DFT results

As measured, undoped ZnSe (cubic, F-43m) has a band gap of 2.67 eV (300 K). At the HSE06 level, P substituting for Se in ZnSe (space group P42/mnm) (1 in 16) (remark: doubtful: the run may have ended in a false, metastable or unconverged electronic or spin state) shows a calculated widest gap in the density of states around EF of 2.354 eV.
At the HSE12s level, C at the O position (site 1 of 4) in ZnBa2O3 (space group C2/c) (substitution level 1/12) shows a calculated widest gap in the density of states around EF of 1.918 eV, a calculated energy gap between occupied and unoccupied states of 1.918 eV, a cell spin magnetic moment of 2 μB and a maximum site-projected spin moment of 1.078 μB.
At the HSE06 level, Se at the Te position (site 2 of 3) in Sc3SiTe2 (space group C2/m) (substitution level 1/12) shows a substitution energy E_sub of -0.7 eV.
At the PBEsol level, a (11-20)-oriented surface of NiZrGe (space group P6_3mc) (thickness t = 4.1 Å) shows an electron work function of 4.5 eV.
According to r²SCAN, a (10-10)-oriented surface of V7Ti5 (space group P-3m1) (thickness t = 8.6 Å) has a calculated energy band gap of 0.0 eV.
According to PBEsol, a neutral Hg vacancy (next to 4 Te) in Hg3Cd3SeTe5 (space group P1) (24-atom host supercell, chemical potentials taken from the elemental phases) has an energy of formation of 1.7 eV.
At the rVV10 level, Ti3MoS4Se2Te2 (space group Cm) shows a formation energy of -0.9 eV per atom.
According to PBEsol+DMFT, La5NiTe2 (space group Pbam) has a largest lasting magnetic moment of any d shell in the paramagnetic regime of 0.115 μB, an instantaneous d-shell moment (maximum over sites) of 1.047 μB and a quasiparticle mass renormalization of 1.051.
According to HSE06, the (100) surface of CsSnSe3 (space group P-1) (17.7 Å film) has a calculated energy band gap of 2.1 eV.
According to r²SCAN, Te substituting for S in orthorhombic AgCNS (space group Pnnm) (1 in 8) has a substitution energy E_sub of 0.8 eV.
According to r²SCAN, a neutral Co-on-Al antisite defect in AlCo2Mn (space group P4/mmm) (32-atom host supercell, chemical potentials taken from the elemental phases) has an energy of formation of 0.9 eV.
According to PET-OMat-S (machine-learned potential), a neutral Se vacancy (site 2 of 2) in Li2RbCsSe2 (space group P4mm) (48-atom host supercell, chemical potentials taken from the elemental phases) has an energy of formation of 4.0 eV.
At the HSE06 level, a (110)-oriented surface of RhNb3 (space group Fm-3m) (thickness t = 4.5 Å) shows an electron work function of 4.3 eV.
As measured, Cr2Nb (Fd-3m) has a volume of 14.13 Å³/atom (diffraction). According to HSE12s, cubic Laves phase Cr2Nb has a volume per atom of 13 Å3/atom.
At the HISS level, BiAg3Ca4 (space group R-3m) shows a bulk elastic modulus of 33 GPa.
According to HSE06, a (100)-oriented surface of PtRhW (space group Imm2) (thickness t = 4.1 Å) has a calculated energy band gap of 0.0 eV.
According to SevenNet-l3i5 (machine-learned potential), a (11-20)-oriented surface of RbBrF6 (space group R-3m) (thickness t = 3.9 Å) has a surface energy per unit area of 0.1 J/m^2.
At the HSE12s level, ScAg5 (space group P4/mmm) shows a density of electronic states g(E) within roughly 0.4 eV on either side of the Fermi level of 0.352 states/eV per atom.
According to SevenNet-l3i5 (machine-learned potential), Al2Si2S3O3 (space group P1) has a polycrystalline shear modulus in the Voigt-Reuss-Hill approximation of 40.16 GPa, an E_VRH of 100.7 GPa, a largest normal-mode wavenumber at the simulation cell's Brillouin-zone center of 769.9 cm-1, a Voigt-Reuss-Hill Poisson ratio ν_VRH of 0.254, a polycrystalline longitudinal sound velocity of 6.519 km/s and a polycrystalline transverse sound velocity of 3.744 km/s.
According to r²SCAN, a (110)-oriented surface of ZnCu2Au (space group Pmmm) (thickness t = 8.7 Å) has a density of electronic states g(E) within roughly 0.2 eV on either side of the Fermi level of 0.306 states/eV per atom.
At the PBEsol+D3(BJ) level, GaAlZnSeTe3 (space group P1) shows a formation energy of -0.4 eV per atom.
According to r²SCAN, Zn substituting for Ga (site 1 of 4) in Ga4N2PAs (space group Pm) (1 in 16) has a substitution energy E_sub of 0.4 eV.
According to PBEsol, Cu at the Au position in AuRu2Y3 (space group P4/mmm) (substitution level 1/4) has a density of electronic states g(E) within roughly 0.4 eV on either side of the Fermi level of 0.519 states/eV per atom.
At the r2SCAN+rVV10 level, Pd at the Si position in β1-Ni3Si (substitution level 1/8) shows a density of electronic states g(E) within roughly 0.4 eV on either side of the Fermi level of 0.750 states/eV per atom, a spin polarization P close to the Fermi level of -28.09 %, a cell spin magnetic moment of 3.918 μB and a maximum site-projected spin moment of 0.188 μB.